formula & symmetry & system & method & remark & result & measured \\
\hline
Bi2Te3 & R-3m & sheet, 1 layer & PBE+D3(BJ) & - & electron affinity χ 4.29 eV & Bi2Te3 (R-3m): electron affinity 5.2 eV \\
thenardite (sodium sulfate) & - & - & HSE06@PBE & - & calculated minimum direct energy gap 7.043 eV & - \\
CSi$_{7}$ & P1 & neutral Si$_\text{C}$, -0.75% biaxial strain in the (001) plane (ordered crystal's axes), 32-atom supercell, C-rich conditions & DFT-LDA & doubtful: it includes the strain energy of another functional's geometry & defect formation energy -1.43 eV & - \\
ilmenite-type magnesium metagermanate & - & - & DFT-LDA & - & max. Γ phonon freq. (computed cell) 706.2 cm-1 & - \\
ordered InSb$_{0.5}$As$_{0.5}$ & P$\bar{4}$m2 & Mg$_\text{In}$, 1 of 16 replaced & PW91 & doubtful: it includes the strain energy of another functional's geometry & substitutional energy -0.16 eV & - \\
O$_{2}$PbZn & P4mm & - & DFT (PBE) & doubtful & electron band mass 0.72 m_0 & - \\
Ni$_{3}$Pd$_{2}$ & - & (100)-oriented film, t$_{film}$ ≈ 7 Å, surface ∥ parent {211}_cubic, outermost Pd → Pt & DFT (PBEsol) & - & mean nearest-neighbour (NN) spacing 2.487 Å; vertical distance between the top and bottom atoms 6.331 Å; substituent–host nearest-neighbor distance in the film 2.501 Å & - \\
B1 lead sulfide & - & (001) surface plane, thickness t = 17.7 Å & hybrid DFT (HSE06) & - & electron affinity χ 3.23 eV & PbS (Fm-3m): electron affinity 4.6 eV (300 K) \\
lanthanum aluminate & Imma & neutral Vac$_\text{O}$ (site 1 of 2), 40-atom simulation cell, with respect to the elemental phases & SevenNet-0 (machine-learned potential) & - & defect formation energy 7.12 eV & - \\
lonsdaleite (carbon) & - & - & WC & - & calculated electronic band gap 3.13 eV & C (phase not stated): band gap 5.5 eV (indirect) \\
ordered Rb$_{0.5}$Na$_{0.5}$F & P4/mmm & (110) surface plane, thickness t = 5.3 Å & DFT-LDA & - & surface energy 0.21 J m-2 & - \\
lead metagermanate & C2/m & (001) surface plane, thickness t = 13.4 Å & HSE06@PBE & - & calculated minimum direct energy gap 2.307 eV & - \\
GaBP2 & R3m & - & MACE-MPA-0 (machine-learned potential) & - & lowest zone-center optical phonon frequency (negative if imaginary) 118.3 cm-1 & - \\
PtBi2 & I4/mmm & - & DFT (PBEsol) & - & volume 24.3 Å³ per atom & PtBi2 (Pa-3): volume 25.08 Å³/atom (diffraction) \\
GeSSe & P3m1 & atomically thin sheet, number of layers: 2 & hybrid DFT (HSE06) & - & electron affinity χ 5.79 eV & - \\
KNaLi2Se2 & P4mm & Sb substituting for Se (site 1 of 2), 1 in 8 & PW91 & - & calculated largest energy gap near the Fermi level 1.121 eV; calculated electronic gap between occupied and empty levels 0.000 eV & - \\